Simulation summary

crystal	symmetry	system	lab value	method	cell volume per atom [Å^3/atom]
Sr2HgF6	Immm	-	-	DFT-r2SCAN	15.5
In4GaP4As	I-4m2	at 2 GPa	-	DFT-r2SCAN	24.4
KRb4CuO2Se	P4/mmm	-	-	MACE-MPA-0 (machine-learned potential)	31.2
Ti2InC MAX phase	-	-	-	r2SCAN-L	15.1
In4N3P	P3m1	-	-	DFT-r2SCAN	17.8
HgZn2S2Se	Imm2	-	-	DFT-HSE06	22.8
La2AlGaO6	R-3	-	-	DFT-r2SCAN	11.3
HfIr5Al4	P4/mmm	-	-	SevenNet-0 (machine-learned potential)	14.4
spinel Mg2SiO4	-	+3% biaxial strain in the (110) plane	unstrained Mg2SiO4 (Fd-3m): volume = 9.36 Å³/atom (diffraction)	SevenNet-l3i5 (machine-learned potential)	10.1
Pt2Zn2Ge	P-3m1	-	-	r2SCAN+SOC	16.2
Ni3Al	Fm-3m	-	-	SCAN	10.9
In2Se5	I4/m	-	-	DFT-r2SCAN	28.1
ZrVSb	I4/mmm	-	-	DFT-HSE06	19.1
BaRh2Sn2	I4/mmm	-	-	DFT-PBEsol	23.4
BaIn4Bi2	C2/m	-	-	HSEsol+SOC	30.3
RuPtAl2	P4/mmm	-	-	DFT-r2SCAN	13.6